Compound, Symmetry, Theory, Estimated Stokes shift of the Ce³⁺ emission [eV], Estimated PL linewidth of each Ce(III) doublet component at T = 300 K [meV]
GdB3O6, C2/c, an estimate of Ce³⁺'s light (PBEsol ΔSCF and a learned potential's force constants), 0.27, 215